Crystal & Space group & Case & Method & Remark & Result & lab value \\
\hline
NbNi$_{2}$ & Fd$\bar{3}$m, no. 227 & biaxially strained by -1.6% in the (001) plane & PBEsol & - & electronic DOS in a window of about ±0.2 eV centered on the Fermi energy 1.634 states/eV per atom; E(ε) − E(0) 6.828 meV per atom; average in-plane stress (σ$_{xx}$ + σ$_{yy}$)/2 (tensile > 0) -5.470 GPa & - \\
ordered Ba$_{0.5}$Sr$_{0.5}$Tl$_{2}$O$_{2}$ & P2/m, no. 10 & - & revM06 & - & calculated bandgap energy 3.46 eV & - \\
AuInGa$_{4}$Se$_{8}$ & P$\bar{4}$2m, no. 111 & - & r2SCAN & - & reciprocal of the direction-averaged inverse hole effective mass 0.840 mₑ & - \\
Mo$_{4}$Ru$_{2}$NiAl$_{9}$ & P4mm, no. 99 & - & HSE12s & - & electronic DOS in a window of about ±0.4 eV centered on the Fermi energy 0.306 states/eV per atom & - \\
zircon-type ytterbium arsenate & - & uniaxial [001] strain of +1.5% & PBEsol & - & electron effective mass m* 0.41 mₑ & - \\
full-Heusler MnFe$_{2}$Si & - & - & HSE06 & doubtful: the run may have ended in a false, metastable or unconverged electronic or spin state & total magnetic moment per atom 1.92 μB per atom & saturation moment per atom = 0.4625 μB (2 K, spontaneous magnetization) \\
chalcopyrite-type CuPN$_{2}$ & - & biaxially strained by -0.8% in the (100) plane & GW (G0W0@HSE06) & - & calculated bandgap energy 3.37 eV & - \\
Au$_{8}$InSn$_{2}$ & C2/m, no. 12 & biaxially strained by -0.75% in the (001) plane & HSE06 & - & electronic DOS in a window of about ±0.4 eV centered on the Fermi energy 0.273 states/eV per atom & - \\
AlMo$_{5}$ & Cmmm, no. 65 & biaxially strained by -0.75% in the (010) plane & HSEsol & - & electronic DOS in a window of about ±0.2 eV centered on the Fermi energy 0.624 states/eV per atom; E(ε) − E(0) 1.988 meV per atom; average in-plane stress (σ$_{xx}$ + σ$_{yy}$)/2 (tensile > 0) -2.807 GPa & - \\
AlGa$_{4}$NSb$_{4}$ & R3m, no. 160 & - & r2SCAN & - & atomic volume 25.1 Å^3/atom & - \\
MgCo$_{2}$Pb & P4/mmm, no. 123 & - & LDA & - & electronic DOS in a window of about ±0.2 eV centered on the Fermi energy 0.575 states/eV per atom; average electron speed at the Fermi level 2.330 10⁵ m/s; arithmetic mean of the Voigt and Reuss shear moduli 65.88 GPa; Hill-averaged Young's modulus 170.1 GPa; stiffness matrix element C11 223.5 GPa; stiffness matrix element C12 68.35 GPa & - \\
ordered Mg$_{0.5}$Zn$_{0.5}$Se & P$\bar{6}$m2, no. 187 & - & PBEsol & - & wavenumber of the lowest-lying optical phonon at the Brillouin zone centre (negative if imaginary) -101.7 cm^-1 & - \\
Pt5Li & P4/mmm & on the lattice of Pt5Cu & PBEsol & - & electronic DOS in a window of about ±0.2 eV centered on the Fermi energy 1.351 states/eV per atom; arithmetic mean of the Voigt and Reuss shear moduli 62.26 GPa; Hill-averaged Young's modulus 161.8 GPa; stiffness matrix element C11 332.3 GPa; stiffness matrix element C12 102.3 GPa; stiffness matrix element C13 112.1 GPa & - \\
tetragonal Ag$_2$BeGeS$_4$ & I$\bar{4}$2m, no. 121 & - & vdW-DF3-opt2 & - & formation energy from the elements -0.48 eV atom⁻¹ & - \\
LiTaRuSi & F$\bar{4}$3m, no. 216 & - & r2SCAN & - & electron effective mass m* 0.35 mₑ & - \\
Ba2VO4 & I4/mmm & - & r2SCAN & - & total magnetic moment per atom 0.14 μB per atom & - \\
ordered Hf$_{1.5}$Ti$_{0.5}$Cu & Amm2, no. 38 & - & PBEsol+DMFT & - & maximum long-time d-shell magnetic moment in the paramagnetic phase 0.083 μ_B; highest instantaneous on-site magnetic moment of the d electrons 1.632 μ_B; QP mass enhancement 1.044 & - \\
CdZn5Se4Te2 & P31m & - & HSE06 & - & atomic volume 25.9 Å^3/atom & - \\
Ta$_{3}$Ti$_{2}$W$_{3}$ & Immm, no. 71 & uniaxially strained by +1.6% along [001], zero transverse strain & HISS & - & electronic DOS in a window of about ±0.2 eV centered on the Fermi energy 0.668 states/eV per atom; E(ε) − E(0) 4.481 meV per atom; σ (uniaxial, tension positive) 4.792 GPa & - \\
YTiZr6Cu4 & I4mm & - & PBEsol & - & atomic volume 18.7 Å^3/atom & - \\
LiNbRhTl & F-43m & - & PBEsol & - & wavenumber of the lowest-lying optical phonon at the Brillouin zone centre (negative if imaginary) 153.8 cm^-1; n$_{e}$ − n$_{o}$ 0.000 & - \\
FeBi$_{2}$F$_{8}$ & C2/m, no. 12 & biaxially strained by +1% in the (001) plane & PBEsol+U+SOC & - & largest single-site spin moment (m$_{max}$) 3.799 μ_B; max. abs. orbital moment on a single atom 0.087 μ_B & - \\
Ag2CeK2S4 & #12 & uniaxial strain ∥ [001]: -4.5%, transverse dimensions constant & r2SCAN & - & reciprocal of the direction-averaged inverse hole effective mass 1.073 mₑ; E(ε) − E(0) 10.63 meV per atom; σ (uniaxial, tension positive) -3.028 GPa & - \\
Ta$_{2}$O$_{5}$ (tantalum pentoxide) & C2/m, no. 12 & under 3 GPa & TPSSh & - & calculated bandgap energy 3.05 eV & Ta2O5 (phase not stated) at ambient pressure: band gap = 4.2 eV (300 K) \\